At the PBEsol level, a sheet of NiSe shows a density of electronic states g(E) within roughly 0.2 eV on either side of the Fermi level of 1.284 states/eV per atom.
At the PBEsol level, Al1 Cu1 (Pm-3m, cubic) (with the lattice vectors of TiCu) shows a density of electronic states g(E) within roughly 0.2 eV on either side of the Fermi level of 0.364 states/eV per atom, an average v_F of 9.273 10⁵ m/s, a second-order elastic constant C11 of 67.87 GPa, a second-order elastic constant C12 of 95.33 GPa and a second-order elastic constant C44 of 29.48 GPa.
According to r2SCAN, tetragonal CsO2 (I4/mmm, tetragonal) (biaxially strained by -3.6% in the (001) plane) has a density of electronic states g(E) within roughly 0.2 eV on either side of the Fermi level of 2.173 states/eV per atom, an average v_F of 0.945 10⁵ m/s, a strain energy E_s of 14.33 meV per atom and a ⟨σ_∥⟩ (tension positive) of -2.760 GPa.
According to LDA, Ta3Nb2C5 (C2/m) has a density of electronic states g(E) within roughly 0.2 eV on either side of the Fermi level of 0.324 states/eV per atom.
Experiment gives TiN (Fm-3m) a shear modulus of 173 GPa (Brillouin scattering), a Young's modulus of 450 GPa (298 K), a C11 of 625 GPa (cubic) and a C12 of 165 GPa (cubic). According to PBEsol, δ-TiN has a density of electronic states g(E) within roughly 0.2 eV on either side of the Fermi level of 0.403 states/eV per atom, an average v_F of 7.327 10⁵ m/s, a Hill shear modulus of 199.4 GPa, a VRH-averaged elastic modulus E of 489.9 GPa, a second-order elastic constant C11 of 640.1 GPa and a second-order elastic constant C12 of 131.1 GPa.
At the PBEsol level, Hg1 Pt3 (Pm-3m, cubic) (biaxially strained by +0.8% in the (111) plane) shows a density of electronic states g(E) within roughly 0.2 eV on either side of the Fermi level of 0.988 states/eV per atom, an average v_F of 3.846 10⁵ m/s, a strain energy E_s of 1.188 meV per atom and a ⟨σ_∥⟩ (tension positive) of 1.532 GPa.
According to revPBE, Ag1 La1 (Pm-3m, cubic) has a density of electronic states g(E) within roughly 0.2 eV on either side of the Fermi level of 1.086 states/eV per atom and an average v_F of 4.425 10⁵ m/s.
According to PBE, F4 Fe1 Mg1 (Cmmm, orthorhombic) has a density of electronic states g(E) within roughly 0.2 eV on either side of the Fermi level of 0.576 states/eV per atom, a near-E_F spin polarization of -100 % and a maximum site-projected spin moment of 3.679 μ_B.
At the PBEsol level, cubic perovskite CaMoO3 shows a density of electronic states g(E) within roughly 0.2 eV on either side of the Fermi level of 0.347 states/eV per atom.
Measurements on NiCo (alloy, Fm-3m) find an ordered moment of 1.8 μB (for Co, neutron diffuse scattering). At the WC+SOC level, L10 NiCo (P4/mmm, tetragonal) shows a density of electronic states g(E) within roughly 0.2 eV on either side of the Fermi level of 1.117 states/eV per atom, an average v_F of 3.028 10⁵ m/s and a maximum site-projected spin moment of 1.682 μ_B.
At the PBEsol level, Al1 Cu1 Ti2 (Cmmm, orthorhombic) (ε_[100] = +1.2%, uniaxial) shows a density of electronic states g(E) within roughly 0.2 eV on either side of the Fermi level of 1.066 states/eV per atom, an average v_F of 2.937 10⁵ m/s, a strain energy E_s of 0.388 meV per atom and a longitudinal stress in uniaxial tension (+) or compression (−) of 0.836 GPa.
At the PBE level, N2 Ti1 W1 (R-3m, rhombohedral) (pressurized to 1.5 GPa) shows a density of electronic states g(E) within roughly 0.2 eV on either side of the Fermi level of 0.541 states/eV per atom.
Experiment gives MnPt3 (Pm-3m) an ordered moment of 3.6 μB (for Mn, 77 K, neutron diffraction with magnetization). According to PBE, L12 MnPt3 (Pm-3m) has a density of electronic states g(E) within roughly 0.2 eV on either side of the Fermi level of 0.825 states/eV per atom, an average v_F of 4.021 10⁵ m/s, a near-E_F spin polarization of 28.82 % and a maximum site-projected spin moment of 3.619 μ_B.
According to PBE, Gd1 Ir2 K1 S6 (P4/mmm, tetragonal) (pressurized to 1 GPa) has a density of electronic states g(E) within roughly 0.2 eV on either side of the Fermi level of 0.755 states/eV per atom and a near-E_F spin polarization of 3.86 %.
At the LDA level, B1 N1 Si2 (Pmm2, orthorhombic) shows a density of electronic states g(E) within roughly 0.2 eV on either side of the Fermi level of 0.180 states/eV per atom and an average v_F of 8.109 10⁵ m/s.
According to LDA, Ca2 Hg3 Si1 (R-3m, rhombohedral) has a density of electronic states g(E) within roughly 0.2 eV on either side of the Fermi level of 0.513 states/eV per atom.
At the r2SCAN level, Al2 O6 Ti1 Y1 (P4/mmm, tetragonal) (with the lattice vectors of LuYAl2O6) shows a density of electronic states g(E) within roughly 0.2 eV on either side of the Fermi level of 0.134 states/eV per atom, a near-E_F spin polarization of 100 % and a maximum site-projected spin moment of 1.078 μ_B.
At the revPBE level, Pt1 Te4 V1 (P2/m, monoclinic) shows a density of electronic states g(E) within roughly 0.2 eV on either side of the Fermi level of 0.596 states/eV per atom, a near-E_F spin polarization of 49.26 % and a maximum site-projected spin moment of 1.603 μ_B.
According to PBEsol, a 2D form of Ni2 Se1 Te1 has a density of electronic states g(E) within roughly 0.2 eV on either side of the Fermi level of 0.895 states/eV per atom.
At the PBEsol level, PdCoTe2Se2 (P2/m) shows a density of electronic states g(E) within roughly 0.2 eV on either side of the Fermi level of 0.376 states/eV per atom.
According to WC, Ge2 Ni1 Pd1 (Pmc21, orthorhombic) (biaxially strained by -3% in the (001) plane) has a density of electronic states g(E) within roughly 0.2 eV on either side of the Fermi level of 0.294 states/eV per atom.
According to r2SCAN+D3(BJ), Ga1 Na1 Se1 Te1 (P63mc, hexagonal) (with the lattice vectors of InGaSeTe) has a density of electronic states g(E) within roughly 0.2 eV on either side of the Fermi level of 0.967 states/eV per atom.
According to LDA, LaPd5 (P6/mmm) has a density of electronic states g(E) within roughly 0.2 eV on either side of the Fermi level of 0.803 states/eV per atom.
According to PBE, Ge1 Pb2 Si1 (R3m, rhombohedral) has a density of electronic states g(E) within roughly 0.2 eV on either side of the Fermi level of 0.558 states/eV per atom and an average v_F of 7.419 10⁵ m/s.
At the LDA level, face-centered cubic Pd (ε_[111] = +1%, uniaxial) shows a density of electronic states g(E) within roughly 0.2 eV on either side of the Fermi level of 2.147 states/eV per atom and an average v_F of 2.970 10⁵ m/s.
Experimentally, ZrN (Fm-3m) has a plasma energy of 8.07 eV (at room temperature, by spectroscopic ellipsometry, on an epitaxial film). At the PBEsol level, rock-salt ZrN shows a density of electronic states g(E) within roughly 0.2 eV on either side of the Fermi level of 0.329 states/eV per atom, an average v_F of 10.30 10⁵ m/s, an intraband plasma frequency ω_p (isotropic average) of 8.919 eV and a ρ × λ (directional average) of 6.584 10⁻¹⁶ Ω m².
In the lab, Fe0.5Ni0.5 (alloy, Fm-3m) shows an ordered moment of 2.6 μB (for Fe, neutron diffraction and magnetometry). According to LDA, L10 NiFe (initial structure: P4/mmm) has a density of electronic states g(E) within roughly 0.2 eV on either side of the Fermi level of 0.670 states/eV per atom, an average v_F of 4.194 10⁵ m/s, a near-E_F spin polarization of -12.85 %, a maximum site-projected spin moment of 2.398 μ_B and a relative energy E_rel (reference: P4mm structure) of -19.09 meV per atom.
At the r2SCAN level, Mn1 O6 Pb2 Ti1 (P4/mmm, tetragonal) (biaxially strained by +2% in the (001) plane) shows a density of electronic states g(E) within roughly 0.2 eV on either side of the Fermi level of 0.187 states/eV per atom, a near-E_F spin polarization of 65.97 % and a maximum site-projected spin moment of 2.971 μ_B.
According to PBEsol, P2 Pb1 Ru1 (R3m, rhombohedral) (pressurized to 2 GPa) has a density of electronic states g(E) within roughly 0.2 eV on either side of the Fermi level of 0.642 states/eV per atom and an average v_F of 4.645 10⁵ m/s.
According to PBE, Au1 Pd1 Pt1 Sn1 (F-43m, cubic) has a density of electronic states g(E) within roughly 0.2 eV on either side of the Fermi level of 0.419 states/eV per atom and an average v_F of 8.995 10⁵ m/s.
According to PBEsol, C1 N2 Nb1 Ti2 (P-3m1, trigonal) (biaxially strained by -1.5% in the (0001) plane) (remark: doubtful: the k-mesh, or the interpolation on it, may be too coarse) has a density of electronic states g(E) within roughly 0.2 eV on either side of the Fermi level of 0.359 states/eV per atom.
At the LDA level, In3Sn (Cmmm) (+1.5% biaxial strain in the (010) plane) shows a density of electronic states g(E) within roughly 0.2 eV on either side of the Fermi level of 0.453 states/eV per atom, a strain energy E_s of 3.062 meV per atom and a ⟨σ_∥⟩ (tension positive) of 1.208 GPa.